## lithium gallium vanadium sulfide (LiGaVS4) (space group Imma)
PBE results
net magnetic moment: 0.14 μB/atom

## cesium lithium tantalum oxide (CsLiTa2O6) (space group Fm-3m)
PBEsol results
mean electron effective mass: 0.39 m_e

## GeSi2O6 (space group C222)
LDA results
mean electron effective mass: 0.54 m_e

## lead hafnium titanium oxide (Pb2HfTiO6) (space group Amm2)
HSE06 results
remark: doubtful: the step to a band edge, which was taken from another method's bands, may not hold here
calculated band gap: 3.62 eV

## alpha-gallium(III) nitride
PBE results
volume: 11.8 Å³/atom
measured: volume 11.52 Å³/atom (diffraction)

## GeSb2SeTe3 (space group R3m)
optB88-vdW results
volume: 31.5 Å³/atom

## Ta2O5 (space group Cm), +1.5% shear strain between [100] and [010]
MACE-MPA-0 (machine-learned potential) results
energy relative to the unstrained cell: 0.174 meV/atom
shear stress: 0.318 GPa

## Ba (space group I4/mmm)
PBEsol+D3(BJ) results
bulk modulus: 10 GPa
measured: Ba (Im-3m): bulk modulus 10 GPa

## Pd2Si (space group P63/mmc), at 6 GPa
LDA results
calculated band gap: 0.00 eV
measured: Pd2Si (P-62m) at ambient pressure: band gap 0 eV (a metal, no gap)

## SnPbSSe (space group Pm), uniaxially strained by -2.25% along [010]
LDA results
energy relative to the unstrained cell: 2.200 meV/atom
uniaxial stress, positive in tension: -1.226 GPa

## Ag3In4 intermetallic (space group I4/mmm)
PET-OMat-S (machine-learned potential) results
formation energy: 0.01 eV/atom

## Al5BN6 (space group P3m1)
GW (G0W0 from PBE) results
calculated smallest direct gap: 5.731 eV

## titanium chromium nitride (Ti4CrN5) (space group R-3m), at a pressure of 6 GPa
PBE results
net magnetic moment: 0.20 μB/atom

## Ga2AlAs3 (space group P3m1), +3% biaxial strain in the (0001) plane
PBEsol results
strain normal to the (0001) plane: -1.463 %

## ordered Si0.5Ge0.5O2 (space group I41md)
PET-MAD-S 1.6 (machine-learned potential) results
volume: 8.6 Å³/atom

## PdNiAg2 (space group Pmmm)
RPBE results
volume: 16.0 Å³/atom

## titanium niobium tantalum carbide (Ti2NbTa2C5) (space group R3m), at a pressure of 4.5 GPa
r2SCAN results
change in volume: -1.450 %

## vanadium indium carbide (V2InC) (space group P63/mmc), uniaxially strained by -1.5% along [1-100]
PBEsol results
density of states within about 0.2 eV of the Fermi level: 0.613 states/eV per atom
energy relative to the unstrained cell: 2.704 meV/atom
uniaxial stress, positive in tension: -4.462 GPa

## RuCoPd2Si8 (space group P2/m), at 2.5 GPa
revTPSS results
density of states within about 0.4 eV of the Fermi level: 0.281 states/eV per atom

## B1 yttrium antimonide, constrained to the YBi lattice
r2SCAN results
mean distance to the nearest neighbour: 3.161 Å
mean distance from the Sb site to its 6 nearest neighbours: 3.161 Å

## MnFe2CoNi2 intermetallic (space group P2/m)
PBE results
volume: 11.7 Å³/atom

## Cd2MnO4 (space group Fmmm)
r2SCAN results
net magnetic moment: 0.00 μB/atom

## PtNiGe (space group Pm), -2% uniaxial strain along [001]
PBEsol results
volume: 13.5 Å³/atom

## NaAu (space group Fd-3m)
PBE results
formation energy: -0.30 eV/atom

## Hf2Zr2C3N (space group R-3m), under biaxial strain of -1.2% in the (0001) plane
PBEsol results
strain normal to the (0001) plane: 0.657 %

## Ca3SiS (space group P3m1)
PBEsol results
remark: doubtful
mean electronic relative permittivity: 9.904
long-wavelength refractive index (mean over directions): 3.147

## hafnium titanium tungsten carbide (HfTiWC) (space group P-6m2)
vdW-DF2 results
calculated band gap: 0.00 eV

## Mo2Re intermetallic (space group Fmmm), under biaxial strain of +2% in the (001) plane
PBE results
density of states within about 0.2 eV of the Fermi level: 0.883 states/eV per atom
mean Fermi velocity: 6.539 10⁵ m/s

## double perovskite Cs2AgInF6, uniaxially strained by -1.5% along [001]
r2SCAN results
calculated band gap: 2.54 eV

## CuCrOS (space group Pm)
PET-OMat-S (machine-learned potential) results
volume: 13.8 Å³/atom

## KCrP2O7 (space group C2)
PBE results
formation energy: -2.18 eV/atom

## indium niobium sulfide (InNbS4) (space group R-3m), at a pressure of 5 GPa
PBE results
remark: doubtful
density of states within about 0.2 eV of the Fermi level: 0.480 states/eV per atom